Computed values

According to HSE06 hybrid DFT, BiBaKCl6 in P-31c, #163 has a computed E_gap of 4.87 eV. According to r2SCAN meta-GGA, LiRaPt in P63/mmc has a computed E_gap of 0.00 eV. At the HSE06 hybrid DFT level, Rb2P3 in Fmmm, #69 shows a computed E_gap of 1.35 eV. At the DD-r2SCANH with spin-orbit coupling level, InRbH2 in Cmcm, #63 shows a computed E_gap of 1.93 eV. At the r2SCAN meta-GGA level, NiAs-type magnesium polonide shows a computed E_gap of 0.93 eV. According to DD-r2SCANH with spin-orbit coupling, BiPb2SbO6 in R-3, #148 has a computed E_gap of 3.15 eV. At the HSE06 hybrid DFT level, Mn3SrBaAs4 in Amm2, #38 shows a computed E_gap of 0.41 eV. At the HSE06+D3 level, brucite magnesium hydroxide in P-3m1, #164 shows a computed E_gap of 6.56 eV. According to DFT (PBE), CaGe2F6 in C2/c, #15 has a computed E_gap of 4.53 eV. According to r2SCAN meta-GGA, BeNbSi in P4/nmm, #129 has a computed E_gap of 0.00 eV. At the HSE06 hybrid DFT level, LuLi6Sb3 in R-3m, #166 shows a computed E_gap of 0.50 eV. According to r2SCAN meta-GGA, MnAg10O2 in R-3m has a computed E_gap of 0.00 eV. At the r2SCAN+U level, MoRuF6 in Fm-3m, #225 shows a computed E_gap of 0.62 eV. At the HSE06 hybrid DFT level, TlSc2F7 in I4/mmm shows a computed E_gap of 5.77 eV. Measurements on Hg3Te2Br2 (I213) find a band gap of 2.7 eV (cubic). At the DFT (PBE) level, Hg3Te2Br2 in I213 shows a computed E_gap of 1.74 eV. At the r2SCAN+rVV10 level, InPO4·H2O in P-1 shows a computed E_gap of 4.33 eV. At the DFT (PBE) level, EuF2 in Fm-3m shows a computed E_gap of 0.00 eV. At the HSE06 hybrid DFT level, Rb2CuF5 in P4/mmm shows a computed E_gap of 3.58 eV. In the lab, ThO2 (Fm-3m) shows a band gap of 5.4 eV (fluorite (cubic), single crystal, spectroscopic ellipsometry). According to HSE06 hybrid DFT, fluorite thorium dioxide has a computed E_gap of 6.12 eV. According to r2SCAN+rVV10, CdLi2Cl4 in Cmmm, #65 has a computed E_gap of 4.62 eV. According to HSE06 hybrid DFT, phosphine in R3m, #160 has a computed E_gap of 4.87 eV. At the DFT (PBE) level, LaPtAl2Ge in I4mm shows a computed E_gap of 0.00 eV. According to HSE06 hybrid DFT, WTaMg2N5 in Cm, #8 has a computed E_gap of 1.78 eV. According to r2SCAN meta-GGA, CsBi2F7 in Fm-3m has a computed E_gap of 1.39 eV. At the r2SCAN meta-GGA level, Al4Mo2Sc in I4/mmm, #139 shows a computed E_gap of 0.00 eV. In experiments on BaNb2O6 (C2221), the band gap is 3.84 eV (powder, diffuse reflectance). At the HSE06 hybrid DFT level, BaNb2O6 in Pbam shows a computed E_gap of 4.08 eV. At the HSE06 hybrid DFT level, TmRbO2 in R-3m, #166 (remark: 4f levels left out) shows a computed E_gap of 5.15 eV. According to HSE06 hybrid DFT, KBiF6 in R-3 has a computed E_gap of 5.48 eV. According to r2SCANh, post-perovskite RhCaO3 has a computed E_gap of 1.02 eV. According to DFT (PBE), FeLaO4 in Cmc2_1, #36 has a computed E_gap of 0.27 eV. According to r2SCAN meta-GGA, TaNi3 in P63/mmc has a computed E_gap of 0.00 eV. At the HSE06 hybrid DFT level, BaSrSbH in Cmcm shows a computed E_gap of 1.13 eV.